Computed values

compound & space group & system & experiment & theory & remark & result \\
\hline
Zr2AuGa & P4/mmm & - & - & PBEsol & - & mean density of states in a window of roughly ±0.2 eV centred on E_F 0.785 states/eV per atom; mean Fermi velocity ⟨v_F⟩ 4.105 10⁵ m/s; G_VRH 49.25 GPa; E_Hill 131.2 GPa; elastic tensor component C11 157.6 GPa; elastic tensor component C12 108.7 GPa \\
ordered Sr0.5Ca0.5Te & R-3m & - & - & r2SCAN & - & G_VRH 24.12 GPa; E_Hill 59.56 GPa; elastic tensor component C11 67.45 GPa; elastic tensor component C12 19.31 GPa; elastic tensor component C13 25.18 GPa \\
PdAg & P-6m2 & - & - & revTPSS & - & calculated bandgap 0.00 eV \\
ordered In0.75Al0.25Sb0.5As0.5 & R3m & - & - & r²SCAN+SOC & - & mean density of states in a window of roughly ±0.2 eV centred on E_F 0.016 states/eV per atom \\
ZnTe & P6422 & -2.4% uniaxial strain along [1-100], other dimensions held & unstrained ZnTe (F-43m): band gap 2.3 eV (300 K) & HSEsol & - & calculated bandgap 1.43 eV \\
TaWS3Te & P3m1 & - & - & r²SCAN+rVV10 & - & mean density of states in a window of roughly ±0.2 eV centred on E_F 0.427 states/eV per atom \\
zinc-blende indium phosphide & F-43m & -1% (110) biaxial strain & unstrained InP (zinc blende (B3), F-43m): highest zone-centre phonon 306.9 cm⁻¹ (confocal micro-Raman) & r2SCAN & without LO-TO splitting & highest optical phonon frequency at Γ 303 1/cm \\
AlCl3 & R-3 & at 4.5 GPa & - & r²SCAN+D3(BJ) & - & frequency of the lowest Γ-point optical mode (negative values denote imaginary frequencies) 138.4 1/cm \\
Nb4VGe & Amm2 & - & - & r2SCAN & doubtful: the cell and its end members may not have kept one structure & excess enthalpy over a mechanical mixture of Cmmm V5Ge and Cmmm Nb5Ge 32.69 meV atom⁻¹ \\
CsCuO & Cmcm & - & - & MS-PBEl & - & formation enthalpy -0.91 eV atom⁻¹ \\
titanium disulfide & P63mc & +0.8% (0001) biaxial strain & - & rVV10 & - & elastic strain energy 1.144 meV atom⁻¹; direction-averaged in-plane stress σ_ip (positive for tension) 1.216 GPa \\
RbBiS2 & R3m & - & RbBiS2 (R-3m): band gap 1.36 eV (300 K, thermal gap) & DD-RSH-CAM & - & calculated bandgap 2.16 eV \\
SrZn2F6 & C2/m & +1.2% biaxial strain in the (001) plane & - & PBEsol & - & frequency of the lowest Γ-point optical mode (negative values denote imaginary frequencies) 73.74 1/cm; average ε_∞ 2.276; zero-frequency electronic refractive index (directional average) 1.509 \\
Ta4CN3 & Cmm2 & - & - & PET-OMat-S (machine-learned potential) & - & frequency of the lowest Γ-point optical mode (negative values denote imaginary frequencies) 152.9 1/cm \\
Al3P2Sb & I-4m2 & -1% biaxial strain in the (001) plane & - & HSE06 & - & calculated minimum direct energy gap 1.884 eV \\
CaLaIr & P3m1 & - & - & PET-MAD-S 1.6 (machine-learned potential) & - & frequency of the lowest Γ-point optical mode (negative values denote imaginary frequencies) 87.76 1/cm \\
Au & Im-3m & - & Au (Fm-3m): volume 16.88 Å³/atom (293 K, diffraction) & EAM (force field) & - & average volume per atom 17.3 Å³ per atom \\
InGa6P5As2 & R3m & -2.25% [11-20] uniaxial strain & - & r2SCAN & without LO-TO splitting & highest optical phonon frequency at Γ 385 1/cm \\
Cd2MnI2Cl4 & C2/m & - & - & r²SCAN+rVV10 & - & magnetization M 0.56 μB/atom \\
ZrRu3B & Pm-3m & - & - & SevenNet-0 (machine-learned potential) & - & frequency of the lowest Γ-point optical mode (negative values denote imaginary frequencies) 95.31 1/cm \\
SbB3P2As2 & P3m1 & in the AlB3P2As2 lattice & - & HSE06 & - & frequency of the lowest Γ-point optical mode (negative values denote imaginary frequencies) -62.79 1/cm \\
BeCd2ZnTe4 & R3m & - & - & r²SCAN+SOC & - & average volume per atom 30.3 Å³ per atom \\
Mg5ZnO6 & P-3m1 & +2.25% biaxial strain in the (0001) plane, other dimensions held & - & revM11 & - & calculated bandgap 11.12 eV \\
wurtzite zinc oxide & P63mc & under +4.5% shear between [1-100] and [11-20] & - & PBEsol & - & elastic strain energy 2.926 meV atom⁻¹; shear stress σ_s 1.774 GPa \\
Ba3S2Se & P-3m1 & - & - & PET-OMAD-S (machine-learned potential) & without LO-TO splitting & highest optical phonon frequency at Γ 224 1/cm \\
SrTeF6 & C2/m & - & - & rev-vdW-DF2 & doubtful & effective mass of electrons 1.23 mₑ \\
lithium aluminate & I-42d & in the LiGaO2 lattice & unstrained LiAlO2 (phase not stated): refractive index 1.6038 (at 589 nm, least principal value) & r2SCAN & - & frequency of the lowest Γ-point optical mode (negative values denote imaginary frequencies) 285.5 1/cm; average ε_∞ 2.666; zero-frequency electronic refractive index (directional average) 1.633; optical birefringence (extraordinary minus ordinary) 0.021 \\
Sc2TaAsO8 & Cmmm & - & - & r2SCAN & - & orientationally averaged effective hole mass (harmonic average) 2.131 mₑ \\
Ta2SiC & P63/mmc & - & - & PBEsol & - & mean density of states in a window of roughly ±0.2 eV centred on E_F 0.322 states/eV per atom; G_VRH 125.3 GPa; E_Hill 319.8 GPa; elastic tensor component C11 342.3 GPa; elastic tensor component C12 151.3 GPa; elastic tensor component C13 200.2 GPa \\
AuCuCoSn & P3m1 & - & - & r2SCAN & - & in-plane ρλ product 13.22 10⁻¹⁶ Ω m²; bulk resistivity × MFP, c direction 18.99 10⁻¹⁶ Ω m² \\
ordered Ge0.75Si0.25 & R3m & +2% biaxial strain in (0001), no Poisson relaxation & - & HSE06 & - & calculated bandgap 0.69 eV \\
Au2CuZn4 & R-3m & - & - & HSE06 & doubtful: it includes the strain energy of another functional's geometry & formation enthalpy -0.18 eV atom⁻¹ \\